Simulation summary

[PBE0] MgTa2O6 [P42/mnm]: theoretical smallest valence-to-conduction band separation at the same k-point = 5.26 eV; vs lab value: band gap = 4.28 eV (absorption edge in optical transmission)
[CAM-B3LYP] AgNbO3 [Pbcm], on the r2SCAN structure: theoretical smallest valence-to-conduction band separation at the same k-point = 6.31 eV; vs lab value: band gap = 2.8 eV (polycrystal, UV-vis absorption)
[G0W0 from r2SCAN] SbSeI (antimony selenoiodide) [Pnma], on the r2SCAN+rVV10 structure: theoretical smallest valence-to-conduction band separation at the same k-point = 2.24 eV
[r2SCANh] Rb3Nb2AsSe11 [Cc], on the r2SCAN+rVV10 structure: theoretical smallest valence-to-conduction band separation at the same k-point = 2.04 eV
[HSEsol] Cd12Ge17B8O58 [P-4]: theoretical smallest valence-to-conduction band separation at the same k-point = 4.11 eV
[HSEsol] zinc-blende GaP [F-43m]: theoretical smallest valence-to-conduction band separation at the same k-point = 2.83 eV; vs lab value: smallest direct gap = 2.78 eV (zincblende, 300 K, at zone centre)
[DFT-r2SCAN] Cs2ZnGe3S8 [P21/c] (remark: it relaxed far from the starting structure): theoretical smallest valence-to-conduction band separation at the same k-point = 2.54 eV
[LC-ωPBE] wurtzite CdSe [P63mc], on the r2SCAN+rVV10 structure: theoretical smallest valence-to-conduction band separation at the same k-point = 6.06 eV; vs lab value: band gap = 1.7 eV (hexagonal)